Computed values

ordered CuIn0.5Al1.5 (No. 42), +0.75% shear strain between [001] and [010]; PET-OMat-S (machine-learned potential); E(ε) − E(0): 0.045 meV per atom; τ_shear: 0.143 GPa
HfTiC (No. 160), -0.5% biaxial strain in the (0001) plane; DFT (PBE); density of states N(E) averaged over approximately E_F ± 0.2 eV: 0.613 states/eV per atom; Fermi velocity averaged over the Fermi surface: 3.110 10⁵ m/s; E(ε) − E(0): 0.794 meV per atom; avg. in-plane stress (+ = tension): -1.664 GPa
ordered NbS0.5Se1.5 (No. 187); PBE+D3(BJ); mean atomic volume: 21 A^3/atom
In2PBi (P3m1); DFT (PBE); mean atomic volume: 33 A^3/atom
SnGeSiN4 (No. 6), +1% biaxial strain in the (001) plane; PET-OMAD-S (machine-learned potential); mean atomic volume: 13 A^3/atom
CaF2-type PtGa2, +1.6% biaxial strain in the (001) plane, other dimensions held; DFT (r2SCAN); lowest optical phonon frequency at Γ (imaginary shown as negative): 149.6 cm^-1
TiWN (No. 156), -3% uniaxial strain along [0001]; PET-OMAD-S (machine-learned potential); mean atomic volume: 12 A^3/atom
ordered Ba0.5Sr0.5TiO3 (No. 107); DFT (r2SCAN); theoretical direct band gap: 2.228 eV [lab value: Ba0.5Sr0.5TiO3 (alloy, Pm-3m): smallest direct gap 3.96 eV (film, optical transmittance)]
MgAg2Cd (Fm-3m); DFT (r2SCAN); enthalpy of formation: -0.2 eV per atom
MgZnAl4O8 (F-43m), +1.5% biaxial strain in the (001) plane; DFT (PBE); m_e*: 0.35 m_e
MgGd4Pt (No. 216); PBE+U; lattice parameter along the a axis: 14.05 Å
tantalum disilicide (TaSi2) (No. 225); DFT (PBEsol) (remark: doubtful); Fermi velocity averaged over the Fermi surface: 6.088 10⁵ m/s
ordered ZnS0.5Se0.5 (No. 31); Stillinger-Weber (force field); lowest optical phonon frequency at Γ (imaginary shown as negative): 78.41 cm^-1
body-centered cubic cobalt; RPBE; mean atomic volume: 11 A^3/atom [lab value: Co (Fm-3m): volume 11.17 Å³/atom (diffraction)]
BaAg2SnSe4 (No. 23); PBE0; theoretical electronic band gap: 1.4 eV [lab value: band gap 1.42 eV (298 K, diffuse reflectance)]
Zn2HfPbO6 (No. 146); rSCAN (remark: doubtful); hole effective mass m_h* harmonically averaged over directions: 3.200 m_e
Hf2ZrS6 (No. 12), -1% biaxial strain in the (001) plane; PBE+D3(BJ); longest Hf–neighbour distance in the first coordination sphere: 2.530 Å; lattice strain Δd/d_0 of the (001) planes: 0.368 %
ZnV2P4O14 (P-1); PBEsol+U (remark: doubtful); hole effective mass m_h* harmonically averaged over directions: 3.522 m_e
PZO (PbZrO3) (No. 221), at 5 GPa; DFT (r2SCAN); Voigt–Reuss–Hill shear modulus: 91.01 GPa; E_VRH: 235.8 GPa; C11: 365.4 GPa; C12: 105.3 GPa; C44: 71.43 GPa [lab value: PbZrO3 (cubic perovskite, Pm-3m) at ambient pressure: C11 212.3 GPa (single crystal, paraelectric phase, about 151 K above the antiferroelectric transition, Brillouin light scattering), C44 62.6 GPa (single crystal, paraelectric phase, close to the antiferroelectric transition temperature, Brillouin light scattering)]
nickel (Ni) (No. 139), at 8 GPa; DFT (r2SCAN); net magnetic moment μ: 0.6 μ_B/atom [lab value: Ni (fcc, Fm-3m) at ambient pressure: saturation moment per atom 0.6 μB]
PbCdSSe (P3m1); DFT (LDA); enthalpy of formation: -0.4 eV per atom
Ca2ZrSnO6 (No. 87), on the lattice of Ca2ZrTiO6; DFT (PBE); average nearest-neighbour interatomic distance: 2.106 Å; average distance from the Sn site to its 6 nearest neighbors: 2.029 Å
NaLaZr2O6 (No. 123); SevenNet-0 (machine-learned potential); B_0: 162 GPa
β-LaSc3B4O12, -3% uniaxial strain along [1-100]; DFT (PBEsol); lattice parameter along the a axis: 9.640 Å; unit cell dimension c: 7.989 Å; density: 3.862 g/cm³; average nearest-neighbour interatomic distance: 1.528 Å; distance from oxygen to the closest atom in its first coordination shell: 1.369 Å; longest O–neighbour distance in the first coordination sphere: 1.386 Å [lab value: LaSc3B4O12 (monoclinic, C2/c): density 3.8 g/cm³ (single crystal, undoped)]
BaNbAsO6 (No. 149); GW (G0W0 from PBE); theoretical electronic band gap: 3.7 eV
orthorhombic PVO4 (No. 63); SevenNet-0 (machine-learned potential) (remark: not the ground state; without LO-TO splitting); top zone-centre optical mode: 1008 cm^-1
cobalt aluminide (CoAl) (No. 166), +1.5% uniaxial strain along [11-20], other dimensions held; DFT (PBEsol); average nearest-neighbour interatomic distance: 2.465 Å; distance from aluminum to the closest atom in its first coordination shell: 2.465 Å; longest Al–neighbour distance in the first coordination sphere: 2.722 Å
Cd3ZnSSe3 (Cm), +2% biaxial strain in the (001) plane; DFT (PBEsol); m_e*: 0.07 m_e
PbCdS2 (R-3m), on the lattice of PbCdSe2; hybrid DFT (HSE06); theoretical electronic band gap: 1.6 eV
Pb3Zn3STe5 (No. 156); PBEsol+D3(BJ); m_e*: 0.47 m_e
CuPt-ordered InAs0.5Sb0.5; PET-OMAD-S (machine-learned potential); enthalpy of formation: -0.1 eV per atom
B2NAs (No. 164), on the lattice of B2NP; rev-vdW-DF2; density of states N(E) averaged over approximately E_F ± 0.2 eV: 0.191 states/eV per atom